DFT results

Zn6SeSTe4 (I222); r2SCAN+rVV10; mean atomic volume 23.2 A^3/atom
silver(III) oxide (Ag2O3) (Fdd2); PET-OMAD-S (machine-learned potential); mean atomic volume 12.3 A^3/atom [measured: volume = 12.36 Å³/atom (diffraction)]
ZrTiC (Pmmn); PET-MAD-S 1.6 (machine-learned potential); mean atomic volume 15.3 A^3/atom
epsilon-indium sulfide; DFT-r2SCAN; mean atomic volume 22.3 A^3/atom [measured: volume = 21.83 Å³/atom (diffraction)]
CsNaLi2Te2 (P4mm); AM05; mean atomic volume 32.5 A^3/atom
Zr3C2 (R-3m); r2SCAN+rVV10; mean atomic volume 15.6 A^3/atom
CdZnSe2 (R3m), +2% (0001) biaxial strain; DFT-r2SCAN; mean atomic volume 26.4 A^3/atom
Al2B (P-3m1); r2SCAN+rVV10; mean atomic volume 12.5 A^3/atom
Y2GaTe (R-3m); DFT-PBEsol; mean atomic volume 26.4 A^3/atom
Mg2YCo2 (I4/mmm); MS0; mean atomic volume 19.2 A^3/atom
AgCuZnSiTe4 (I-4); DFT-PBEsol; mean atomic volume 27.4 A^3/atom
Sr5MgS6 (C2/m), -2.4% uniaxial strain along [010]; DFT-r2SCAN; mean atomic volume 25.6 A^3/atom
BeSe (P63/mmc); PET-OMAD-S (machine-learned potential); mean atomic volume 14.5 A^3/atom
BaYB2O6 (R-3); BLYP; mean atomic volume 15.2 A^3/atom
MgCd2HgSSe3 (Pm); DFT-r2SCAN; mean atomic volume 27.4 A^3/atom
Mg2Cd3S5 (Imm2), -1% (100) biaxial strain; DFT-PBEsol; mean atomic volume 23.6 A^3/atom
Hf2GaP (Cmcm); DFT-r2SCAN; mean atomic volume 18.2 A^3/atom
LiMgH3 (R3c); DFT-r2SCAN; mean atomic volume 9.4 A^3/atom
Cu2CdGeS4 (I-42m); PET-OMAD-S (machine-learned potential); mean atomic volume 19.3 A^3/atom [measured: Cu2CdGeS4 (Pmn21): volume = 19.85 Å³/atom (diffraction)]
MgCd5Se6 (R3); DFT-r2SCAN; mean atomic volume 28.4 A^3/atom
CrMn2Ni (Fm-3m), +1.2% biaxial strain in the (001) plane; MEAM (force field); mean atomic volume 12.0 A^3/atom
CuGeP2 (I-42d), +2% biaxial strain in the (001) plane; DFT (LDA); mean atomic volume 18.3 A^3/atom
hafnium titanate (HfTiO4) (I41md), +1.2% strain applied along the [001] axis; DFT-HSE06; mean atomic volume 11.5 A^3/atom
BAl3N3P (Amm2); DFT-HSE06; mean atomic volume 11.1 A^3/atom